Simulation summary

formula & symmetry & system & expt. & functional & remark & result \\
\hline
Ge2O6SnZr & P4/mmm & - & - & SevenNet-l3i5 (machine-learned potential) & - & c44 35.45 GPa \\
Co6NbTa & P4/mmm & - & - & SevenNet-l3i5 (machine-learned potential) & - & c44 82.58 GPa; νH 0.364; speed of sound (longitudinal, polycrystalline) 5.492 km s⁻¹; vt (polycrystal) 2.541 km s⁻¹; Debye characteristic temperature from elastic data 371.0 K \\
AgFeNiPb & P4mm & - & - & PET-OMat-S (machine-learned potential) & - & c44 9.12 GPa; νH 0.451 \\
Hf3MoN6Nb2 & P-3m1 & - & - & MACE-MPA-0 (machine-learned potential) & - & c44 143.0 GPa; νH 0.339; speed of sound (longitudinal, polycrystalline) 5.951 km s⁻¹; vt (polycrystal) 2.940 km s⁻¹; Debye characteristic temperature from elastic data 437.8 K \\
simple cubic Bi & Pm-3m & - & Bi (α-As type, R-3m): Poisson's ratio 0.33 & DFT-PBEsol & - & c44 4.64 GPa; νH 0.351 \\
CoFe3Ni & R3m & - & - & MEAM (force field) & - & c44 52.67 GPa; νH 0.350; speed of sound (longitudinal, polycrystalline) 5.747 km s⁻¹; vt (polycrystal) 2.764 km s⁻¹; Debye characteristic temperature from elastic data 409.7 K \\
Ge2PbSeTe2 & P3m1 & - & - & MACE-MPA-0 (machine-learned potential) & - & c44 11.12 GPa; νH 0.308; speed of sound (longitudinal, polycrystalline) 2.663 km s⁻¹; vt (polycrystal) 1.404 km s⁻¹; Debye characteristic temperature from elastic data 151.7 K \\
CrReO6 & P4mm & - & - & PET-OMAD-S (machine-learned potential) & - & c44 49.84 GPa; νH 0.242; speed of sound (longitudinal, polycrystalline) 6.234 km s⁻¹; vt (polycrystal) 3.639 km s⁻¹; Debye characteristic temperature from elastic data 515.6 K \\
CsIrLaO4 & I4mm & - & - & SevenNet-l3i5 (machine-learned potential) & - & c44 6.57 GPa \\
AlCdGa3MgS8 & R3m & - & - & MACE-MPA-0 (machine-learned potential) & - & c44 24.21 GPa; νH 0.342; speed of sound (longitudinal, polycrystalline) 5.587 km s⁻¹; vt (polycrystal) 2.737 km s⁻¹; Debye characteristic temperature from elastic data 337.1 K \\
Al2NiRu & P4/mmm & - & - & MACE-MPA-0 (machine-learned potential) & - & c44 130.8 GPa; νH 0.261; speed of sound (longitudinal, polycrystalline) 6.974 km s⁻¹; vt (polycrystal) 3.969 km s⁻¹; Debye characteristic temperature from elastic data 561.2 K \\
AsGaInP & R3m & - & - & PET-OMat-S (machine-learned potential) & - & c44 30.06 GPa \\
LiIn & Pm-3m & on the lattice of LiPb & - & revPBE+D3(BJ) & - & c44 29.22 GPa; νH 0.192 \\
Cd2Hg2S3Se & P3m1 & - & - & PET-OMat-S (machine-learned potential) & - & c44 14.06 GPa; νH 0.351; speed of sound (longitudinal, polycrystalline) 3.406 km s⁻¹; vt (polycrystal) 1.633 km s⁻¹; Debye characteristic temperature from elastic data 181.1 K \\
Al2CdTe4 & Fd-3m & - & - & DFT-PBE & - & c44 30.19 GPa; νH 0.325; speed of sound (longitudinal, polycrystalline) 3.652 km s⁻¹; vt (polycrystal) 1.859 km s⁻¹; Debye characteristic temperature from elastic data 199.4 K \\
NbPtSi & F-43m & - & - & DFT-PBE & - & c44 35.03 GPa; νH 0.424; speed of sound (longitudinal, polycrystalline) 4.724 km s⁻¹; vt (polycrystal) 1.711 km s⁻¹; Debye characteristic temperature from elastic data 220.1 K \\
In2GaAlS6 & R3 & R3 order with 88% unlike pairs & - & PET-OMAD-S (machine-learned potential) & - & c44 23.24 GPa; maximum zone-centre phonon frequency ω_max of the modelled cell 372.6 cm⁻¹; energy difference ΔE with respect to the R3 arrangement having 25% dissimilar-atom pairs 16.73 meV atom⁻¹; νH 0.344; speed of sound (longitudinal, polycrystalline) 5.332 km s⁻¹; vt (polycrystal) 2.602 km s⁻¹ \\
Hf2Zr3NbN6 & P3m1 & - & - & PET-OMat-S (machine-learned potential) & - & c44 113.0 GPa; νH 0.261; speed of sound (longitudinal, polycrystalline) 6.758 km s⁻¹; vt (polycrystal) 3.841 km s⁻¹; Debye characteristic temperature from elastic data 558.9 K \\
rock salt HfN & - & - & C44 150 GPa (rock salt), Poisson's ratio 0.25 (cubic), Debye temperature 421 K (B1, calorimetric, computed per mole of metal atoms, not per mole of all atoms, low-temperature specific heat) & DFT-PBEsol & - & c44 122.4 GPa; νH 0.258; speed of sound (longitudinal, polycrystalline) 6.065 km s⁻¹; vt (polycrystal) 3.466 km s⁻¹; Debye characteristic temperature from elastic data 510.0 K \\
Ga5N6Sc & P3m1 & - & - & PET-MAD-S 1.6 (machine-learned potential) & - & c44 57.62 GPa; νH 0.298; speed of sound (longitudinal, polycrystalline) 7.172 km s⁻¹; vt (polycrystal) 3.848 km s⁻¹; Debye characteristic temperature from elastic data 560.8 K \\
simple cubic Ge & Pm-3m & - & - & DFT-PBEsol & - & c44 11.36 GPa \\
Al5P2As3 & R3m & - & - & GFN1-xTB (tight binding) & - & c44 27.47 GPa \\
hexagonal close-packed Li & - & - & Debye temperature 355 K (hcp, calorimetric); Li (Im-3m): transverse speed of sound 2.8 km/s; Li (bcc, Im-3m): Poisson's ratio 0.359; Li (phase not stated): longitudinal speed of sound 6030 m/s (83 K) & PET-MAD-S 1.6 (machine-learned potential) & - & c44 4.33 GPa; νH 0.314; speed of sound (longitudinal, polycrystalline) 6.198 km s⁻¹; vt (polycrystal) 3.229 km s⁻¹; Debye characteristic temperature from elastic data 389.1 K \\
HgMg3S4 & P3m1 & - & - & PET-OMat-S (machine-learned potential) & - & c44 17.66 GPa; νH 0.347; speed of sound (longitudinal, polycrystalline) 4.742 km s⁻¹; vt (polycrystal) 2.297 km s⁻¹; Debye characteristic temperature from elastic data 266.3 K \\
Br2KTl & P-3m1 & - & - & MACE-MPA-0 (machine-learned potential) & - & c44 10.00 GPa; νH 0.365; speed of sound (longitudinal, polycrystalline) 2.550 km s⁻¹; vt (polycrystal) 1.176 km s⁻¹; Debye characteristic temperature from elastic data 117.2 K \\
Mo & Im-3m & - & C44 109 GPa (bcc, single crystal), Poisson's ratio 0.3 (bcc, polycrystal, from sound speeds), longitudinal speed of sound 6.29 km/s (293 K), transverse speed of sound 3.35 km/s (polycrystal, 295 K), Debye temperature 450 K (low-temperature value) & DFT-PBEsol & - & c44 110.0 GPa; νH 0.301; speed of sound (longitudinal, polycrystalline) 6.601 km s⁻¹; vt (polycrystal) 3.524 km s⁻¹; Debye characteristic temperature from elastic data 471.5 K \\
AlO3Y & P3m1 & - & AlO3Y (Pnma): longitudinal speed of sound 8.13 km/s (at room temperature, from the elastic moduli and density); AlO3Y (perovskite structure, Pnma): transverse speed of sound 4.57 km/s (polycrystal) & SevenNet-0 (machine-learned potential) & - & c44 30.29 GPa; νH 0.258; speed of sound (longitudinal, polycrystalline) 4.990 km s⁻¹; vt (polycrystal) 2.850 km s⁻¹; Debye characteristic temperature from elastic data 402.6 K \\
L12 TiZn3 & Pm-3m & - & - & rev-vdW-DF2 & - & c44 76.67 GPa; νH 0.312; speed of sound (longitudinal, polycrystalline) 4.890 km s⁻¹; vt (polycrystal) 2.557 km s⁻¹; Debye characteristic temperature from elastic data 347.0 K \\
BaNb2O6Pb & P4/mmm & - & - & MACE-MPA-0 (machine-learned potential) & - & c44 41.13 GPa; νH 0.348; speed of sound (longitudinal, polycrystalline) 5.750 km s⁻¹; vt (polycrystal) 2.777 km s⁻¹; Debye characteristic temperature from elastic data 384.1 K \\
MgZnSn2O6 & R3 & - & - & SevenNet-0 (machine-learned potential) & - & c44 38.55 GPa; νH 0.341; speed of sound (longitudinal, polycrystalline) 5.961 km s⁻¹; vt (polycrystal) 2.932 km s⁻¹; Debye characteristic temperature from elastic data 430.2 K \\
Ge3C & P-4m2 & - & - & PET-OMAD-S (machine-learned potential) & - & c44 56.31 GPa; νH 0.290; Vickers hardness HV from an empirical formula 7.758 GPa; speed of sound (longitudinal, polycrystalline) 5.514 km s⁻¹; vt (polycrystal) 3.001 km s⁻¹; Debye characteristic temperature from elastic data 389.7 K \\
CdHgSeTe & R3m & - & - & PBE+D3(BJ) & doubtful & c44 10.16 GPa; νH 0.380; speed of sound (longitudinal, polycrystalline) 2.957 km s⁻¹; vt (polycrystal) 1.300 km s⁻¹; Debye characteristic temperature from elastic data 137.2 K \\